First-principles data

RbAgTe (P4/nmm)
functional: HSE06
computed least direct gap: 1.66 eV

K2SnTe5 (I4/mcm)
functional: r2SCAN+rVV10 with independent particles and HSE06's gap
electronic permittivity by independent particles: 14.26
spread of the onset of absorption between polarisations: 0.11 eV
limiting solar efficiency of a film 500 nm thick: 27.0 %
absorption coefficient at 589 nm: 45.63 per μm

Ba2NI (R3m)
functional: r2SCAN+rVV10
density: 5.57 g/cm³
energy above competing phases: -27 meV/atom
cohesive energy: 3.99 eV/atom

delafossite CuAlO2 (R-3m)
functional: HSE06
computed least direct gap: 4.00 eV

RbCdSb (P-6m2)
functional: HSE06
computed band gap: 0.62 eV

Sr2PbO3 (P-3m1)
functional: r2SCAN
density: 6.86 g/cm³
energy above competing phases: 68 meV/atom
cohesive energy: 4.82 eV/atom

MgNb2S4 (Pm)
functional: PET-OMAD, Reuss's bound at 300 K (on a structure that the potential relaxed and DFT didn't)
Reuss bulk modulus at 300 K by a learned potential: 79 GPa

K3RhH4F10 (P1)
functional: r2SCAN+rVV10
density: 2.89 g/cm³
energy above competing phases: 29 meV/atom
cohesive energy: 3.72 eV/atom

β-B2O3
functional: r2SCAN+rVV10
formation energy: -2.58 eV/atom
experiment: B2O3 (hexagonal, P3121): formation enthalpy = -1272 kJ/mol

PtPb (P63/mmc)
functional: r2SCAN
resistivity at 300 K: 16.1 μΩ cm

YPtAl (Pnma)
functional: r2SCAN, from the optical spectrum
plasma energy of the free electrons: 3.57 eV

takedaite (Ca3(BO3)2)
functional: r2SCAN+rVV10
computed least direct gap: 5.69 eV

ilmenite NaBiO3
functional: r2SCAN
shear modulus: 32 GPa
Young's modulus: 82 GPa

HfTiCl4 (Pmmn), temperature: 300
functional: Boltzmann equation in r2SCAN+D4
mean lattice thermal conductivity at 300 K by the Boltzmann equation in r2SCAN: 16.98 W/(m K)
lattice thermal conductivity in its worst direction at 300 K by the Boltzmann equation in r2SCAN: 0.94 W/(m K)

RbPd2Se3 (R-3m)
functional: r2SCAN, of the electrons alone
refractive index: 3.218
birefringence: 1.418

tetragonal CsPb2Cl5 (I4/mcm)
functional: r2SCAN+rVV10
volume: 29.6 Å³/atom
experiment: volume = 30.19 Å³/atom (223 K, diffraction)

PtSbP (Pca21)
functional: r2SCAN
volume: 19.1 Å³/atom

SnCl2F2 (I4/mmm)
functional: rev-vdW-DF2
formation energy: -1.78 eV/atom

ScTiAlB2 (Amm2)
functional: phonons alone in r2SCAN, at 300 K
mean free path of electrons at 300 K in r2SCAN: 7.3 nm

Ta5Mo2Re (P4/mmm)
functional: r2SCAN
magnetic moment: 0.00 μB/atom

Hf3TaN5 (Cm), wavelength: 633, thickness: 10
functional: r2SCAN
redness a*: 16
yellowness b*: 0.00
chroma C*: 16
share of sunlight that a flat surface absorbs: 51 %
transmittance of daylight through a film 10 nm thick: 58 %
width of the hyperbolic range of photon energy: 0.46 eV

LiNiGe (P4/nmm)
functional: PBEsol
phonon-limited resistivity at 300 K along the best direction: 13.92 μΩ cm
ratio of the highest to the lowest resistivity by direction: 10.25
resistivity at 300 K of a square wire 8 nm wide: 22.5 μΩ cm

Cs2I5Br (P21/m)
functional: G₀W₀@r2SCAN (with r2SCAN's spin-orbit coupling added)
computed least direct gap by G0W0 with spin-orbit coupling: 3.42 eV
computed excess of the least direct gap over the band gap by G0W0 with spin-orbit coupling: 0.00 eV

Li2CuAl2 (I41/amd)
functional: PBEsol
volume: 15.7 Å³/atom

HfNCl (R-3m)
functional: r2SCAN+rVV10
lowest optical vibration at Γ: 109 cm⁻¹
highest vibration at Γ, with the longitudinal shift: 706 cm⁻¹
least principal static permittivity: 5.23

CaHgPb6 (Fm-3m)
functional: r2SCAN
density: 10.37 g/cm³
cohesive energy: 2.60 eV/atom
states at Fermi level: 0.315 per eV per atom

YCu4Al8 (I4/mmm)
functional: r2SCAN
density: 4.77 g/cm³
energy above competing phases: -6 meV/atom
cohesive energy: 4.07 eV/atom
states at Fermi level: 0.25 per eV per atom

LiBeB2N3 (Cm)
functional: HSE06
computed band gap: 3.98 eV

SrAg2GeS4 (I222)
functional: r2SCAN+rVV10
density-of-states mass of the electrons: 0.28 mₑ
electron mass in the lightest direction: 0.19 mₑ
electron mass in the heaviest direction: 0.44 mₑ
electrons' distance to the next band at their edge: 1.56 eV
density-of-states mass of the holes: 0.48 mₑ
hole mass in the lightest direction: 0.33 mₑ

Cs2Pb3 (R-3)
functional: r2SCAN+rVV10
volume: 48.4 Å³/atom

hexagonal ε-NbN
functional: r2SCAN
density: 8.25 g/cm³
energy above competing phases: -99 meV/atom
cohesive energy: 6.94 eV/atom
states at Fermi level: 0.13 per eV per atom
experiment: NbN (phase not stated): cohesive energy = 7.51 eV per atom; NbN (δ, cubic, Fm-3m): density = 8.3 g/cm³

AgGaCl5 (C2)
functional: r2SCAN+rVV10
width of the clear window above the lowest plasmon: 2.46 eV
width of the hyperbolic range of photon energy: 1.77 eV
chroma C*: 22
lightness L*: 47
redness a*: 15
yellowness b*: 16